Calculated properties

crystal	space group	case	experimental value	method	volume [A^3/atom]
BaCuBi	P6_3/mmc, No. 194	-	volume = 30.43 Å³/atom (diffraction)	r2SCAN+rVV10	30
KVO3	P2_1, No. 4	-	KVO3 (Pbcm): volume = 15.87 Å³/atom (diffraction)	r2SCAN+rVV10	15
ThRhSi	I4_1md, No. 109	-	-	DFT (r2SCAN)	21
RbEuCl3	Pnma, No. 62	-	-	DFT (PBE)	34
double perovskite Cs2TlAgBr6	-	-	-	r2SCAN+rVV10	34
Ni8MnS8	Fm-3m	-	-	DFT (r2SCAN)	15
Cs2TiO3	Cmcm	-	-	HSEsol	23
SmH2	Fm-3m	-	volume = 12.95 Å³/atom (diffraction)	DFT (r2SCAN)	13
Cs5GdS4	Cmc2_1, No. 36	-	-	DFT (PBE)	46
Ba2ScHO3	I4mm	-	-	DFT (r2SCAN)	17
BaTeO3	P2_1/m, No. 11	-	volume = 18.76 Å³/atom (diffraction)	r2SCAN+rVV10	18
GaHCl2	C2/c, No. 15	-	volume = 22.85 Å³/atom (143 K, diffraction)	r2SCAN+D4	22
RbAuF4	Pm-3m, No. 221	-	RbAuF4 (I4/mcm): volume = 18.86 Å³/atom (diffraction)	DFT (r2SCAN)	27
Li2W2CN2	P6_3/mmc, No. 194	-	-	DFT (r2SCAN)	9
KCuFe2O4	P-3m1	-	-	r2SCAN+U	12
Cs2RaSrI6	P2_1/c, No. 14	-	-	r2SCAN+rVV10	51
YNiIr2Si2	Imma, No. 74	-	-	DFT (r2SCAN)	15
LiBaPdAl	P4/nmm, No. 129	-	-	DFT (PBE)	29
RbTaF6	P6_3mc, No. 186	-	-	DFT (PBE)	34
Cr7V5O24	P1, No. 1	-	-	r2SCAN+U	10
Ruddlesden–Popper antiperovskite Li7O2Br3	-	-	volume = 14.66 Å³/atom (diffraction)	r2SCAN0	14
CrFeCoGe	I-4m2	-	-	DFT (r2SCAN)	12
Na3Mn2O5	P-1	-	-	DFT (r2SCAN)	10
UBr2Cl	P2_1/m, No. 11	-	-	r2SCAN+rVV10	29
AgCrF3	C2/c, No. 15	-	-	r2SCAN+U	13
SrTiF5	P2_12_12_1, No. 19	-	-	DFT (r2SCAN)	14
MnGa2	C2/m, No. 12	-	-	r2SCAN+rVV10	16
CdNbO3	R-3c	no spin	-	DFT (r2SCAN)	12
Cs7Fe2Cl11	C2/m	-	-	r2SCAN+U+rVV10	31
ordered Ga0.5Al0.5Te	Pna2_1, No. 33	-	-	r2SCAN+D4	31
Co3F4	Fd-3m	-	-	r2SCAN+U	13
Lu2Hf2BS3	P6_3/mmc, No. 194	-	-	DFT (PBE)	18